Simulation summary

Formula & Space group & lab value & Functional & Isotropic shear modulus [GPa] & Isotropic Young's modulus [GPa] & Isotropic Poisson's ratio & Elastic constant C11 [GPa] & Elastic constant C12 [GPa] & Elastic constant C13 [GPa] \\
\hline
antifluorite Mg$_{2}$Pb & - & shear modulus 28.4 GPa (Voigt average from measured stiffnesses), Young's modulus 68.2 GPa, Poisson's ratio 0.21, C11 71.7 GPa, C12 22.1 GPa & r2SCAN+rVV10 & 33.4 & 79.7 & 0.193 & 81.4 & 24.2 & 24.2 \\
buetschliite (C$_{2}$CaK$_{2}$O$_{6}$) & - & - & optB86b-vdW & 22.8 & 59.8 & 0.311 & 128 & 42.0 & 32.4 \\
hP12-B$_{2}$W & - & - & r2SCAN+D4 & 244 & 592 & 0.212 & 636 & 151 & 199 \\
CuInTe$_{2}$ & No. 122 & Young's modulus 64 GPa (chalcopyrite, ultrasound), Poisson's ratio 0.313 & AM05 & 21.3 & 55.7 & 0.306 & 65.8 & 39.4 & 38.7 \\
LuMnO3 & P63cm & - & DFT (r2SCAN) & 80.5 & 210 & 0.303 & 241 & 125 & 133 \\
α-Al$_{2}$O$_{3}$ & - & shear modulus 162 GPa (corundum), Young's modulus 400 GPa (corundum), Poisson's ratio 0.27 (α, ceramic, ~99% pure), C11 496.8 GPa (single crystal, 300 K), C12 164 GPa (trigonal (-3m), single crystal), C13 110.9 GPa (α) & DFT (r2SCAN) & 165 & 407 & 0.235 & 500 & 163 & 120 \\
SSiZr & No. 129 & - & r2SCANh & 100 & 242 & 0.209 & 282 & 70.6 & 80.1 \\
bcc K & - & shear modulus 1.3 GPa (bcc), Young's modulus 3.4 GPa, Poisson's ratio 0.35 (bcc, polycrystal, derived from measured elastic moduli), C11 3.71 GPa (single crystal, 298 K), C12 3.3 GPa (single crystal) & hybrid DFT (HSE06) & 1.29 & 3.44 & 0.337 & 4.0 & 3.3 & 3.3 \\
CrO$_{4}$Pb & No. 14 & - & MS2 & 21.0 & 54.9 & 0.304 & 107 & 18.8 & 32.1 \\
zircon-type O$_{4}$PTm & - & Young's modulus 162 GPa (polycrystal, 98% dense), Poisson's ratio 0.303 (polycrystal, 98% dense) & DFT (PBEsol) & 72.5 & 189 & 0.302 & 296 & 34.5 & 104 \\
cubic Lu$_{2}$O$_{3}$ & - & shear modulus 69.31 GPa (Mn2O3 type, polycrystal, 293 K, 96% dense, resonance), Young's modulus 178 GPa (ceramic), Poisson's ratio 0.287 (293 K) & revPBE+D3 & 68.1 & 178 & 0.303 & 228 & 112 & 112 \\
alpha-BeH$_{2}$ & No. 72 & - & r2SCAN0 & 26.9 & 61.0 & 0.135 & 51.2 & 2.5 & 3.0 \\
CaFeSi2O6 & C2/c & shear modulus 61 GPa (hedenbergite) & r2SCAN0 & 54.2 & 142 & 0.307 & 222 & 91.3 & 69.1 \\
NaCl-type BrRb & - & shear modulus 6.5 GPa (298 K, Hill average of single-crystal elastic constants, ultrasonic), Young's modulus 17 GPa (polycrystal, 298 K), Poisson's ratio 0.301 (rock salt, single crystal, 300 K, Hill average of measured single-crystal constants, ultrasonic pulse), C11 31.6 GPa (NaCl structure, 298 K, adiabatic), C12 4.74 GPa (NaCl structure, single crystal, 4.2 K, adiabatic) & HSEsol & 7.20 & 18.5 & 0.285 & 34.5 & 4.3 & 4.3 \\
AlN$_{3}$Ti$_{4}$ MAX phase & - & shear modulus 127 GPa (polycrystal, under 1 vol% TiN), Young's modulus 310 GPa (polycrystal, 295 K, ultrasonic pulse-echo), Poisson's ratio 0.22 & DFT (PBEsol) & 161 & 386 & 0.197 & 433 & 110 & 111 \\
perovskite F$_{3}$KNi & - & shear modulus 45.6 GPa (VRH average of elastic constants of Rousseau et al.), Poisson's ratio 0.273 (cubic perovskite, 298 K, Hill average of measured single-crystal elastic constants, ultrasonic pulse) & B3LYP & 41.5 & 106 & 0.277 & 145 & 46.3 & 46.3 \\
zincblende AlP & - & - & PBE+D3 & 47.1 & 120 & 0.274 & 130 & 67.6 & 67.6 \\
zincblende BP & - & shear modulus 136 GPa, Young's modulus 324 GPa, Poisson's ratio 0.19, C11 315 GPa (cubic, single crystal, 298 K), C12 100 GPa (zincblende, 298 K, Brillouin scattering) & AM05 & 164 & 371 & 0.132 & 346 & 79.4 & 79.4 \\
geversite (PtSb$_{2}$) & - & C11 260 GPa (pyrite, single crystal, 298 K, ultrasonic pulse-echo), C12 68 GPa (pyrite, single crystal, 298 K, ultrasonic pulse-echo) & LAK & 61.0 & 150 & 0.229 & 206 & 35.4 & 35.4 \\
γ'-CMo & - & CMo (phase not stated): Poisson's ratio 0.2038 (298 K, sample density 7.60 g/cm3, not fully dense) & HSEsol & 147 & 392 & 0.333 & 602 & 185 & 361 \\
MgO & No. 225 & shear modulus 132 GPa (ceramic, 298 K, extrapolated to zero porosity), Young's modulus 332 GPa (polycrystal), Poisson's ratio 0.18 (rock salt, 293 K), C11 286 GPa (single crystal, 293 K, ultrasonic), C12 96.4 GPa (single crystal, 300 K, resonant ultrasound spectroscopy) & revTPSS & 127 & 301 & 0.182 & 296 & 88.4 & 88.4 \\
Ca2CuO3 & Immm & - & hybrid DFT (HSE06) & 68.8 & 174 & 0.263 & 191 & 34.3 & 44.9 \\
InNbO$_{4}$ & No. 13 & - & r2SCAN+D4 & 68.9 & 184 & 0.333 & 272 & 154 & 156 \\
terbium iron garnet (Fe$_{5}$O$_{12}$Tb$_{3}$) & - & - & PBE+U & 69.2 & 180 & 0.298 & 242 & 102 & 102 \\
siderite (CFeO$_{3}$) & No. 167 & shear modulus 51 GPa (siderite, isotropic polycrystalline average), Poisson's ratio 0.32 (siderite, isotropic polycrystal average), C11 229 GPa (by Brillouin spectroscopy), C12 112 GPa (by Brillouin spectroscopy), C13 75 GPa (by Brillouin spectroscopy); CFeO3 (siderite, R-3c): Young's modulus 125 GPa (film, 298 K, average, polycrystalline corrosion scale grown on carbon steel, Vickers micro-indentation) & r2SCAN0 & 48.6 & 130 & 0.334 & 238 & 125 & 85.3 \\
face-centered cubic Au & - & shear modulus 28 GPa (fcc, polycrystal), Young's modulus 80 GPa, Poisson's ratio 0.44 (fcc), C11 186 GPa (fcc), C12 162 GPa (cubic, 298 K) & BEEF-vdW & 17.4 & 49.7 & 0.428 & 128 & 108 & 108 \\
scheelite-type O$_{4}$PbW & - & - & hybrid DFT (HSE06) & 24.7 & 66.3 & 0.342 & 107 & 63.8 & 50.4 \\
rocksalt NTi & No. 225 & shear modulus 173 GPa (Brillouin scattering), Young's modulus 340 GPa, Poisson's ratio 0.19 (polycrystal, 298 K), C11 625 GPa (cubic), C12 165 GPa (cubic) & BEEF-vdW & 184 & 452 & 0.225 & 576 & 123 & 123 \\
rock-salt CaO & Fm-3m & shear modulus 76.1 GPa (lime, polycrystal, 298 K, 98% dense, ultrasonic interferometry), Young's modulus 200 GPa (ceramic), Poisson's ratio 0.21 (isotropic average of measured elastic constants), C11 223 GPa (NaCl type, single crystal, 298 K), C12 59 GPa (NaCl type, single crystal, 298 K) & r2SCAN+rVV10 & 84.0 & 204 & 0.217 & 242 & 59.1 & 59.1 \\
B6O & R-3m & shear modulus 206 GPa (polycrystal), Young's modulus 484 GPa (polycrystal, 99% dense, pulse-echo ultrasound) & DFT (r2SCAN) & 220 & 504 & 0.146 & 617 & 127 & 48.1 \\
hexagonal close-packed Ru & - & shear modulus 172.7 GPa, Young's modulus 412 GPa (approximate), Poisson's ratio 0.251 (hcp), C11 563 GPa (hcp, 300 K), C12 187.8 GPa (hcp, single crystal, 298 K), C13 168.2 GPa (hcp) & MS2 & 218 & 542 & 0.243 & 634 & 206 & 192 \\
Yb2Ti2O7 & Fd-3m & - & DFT (PBEsol) & 98.8 & 252 & 0.277 & 332 & 117 & 117 \\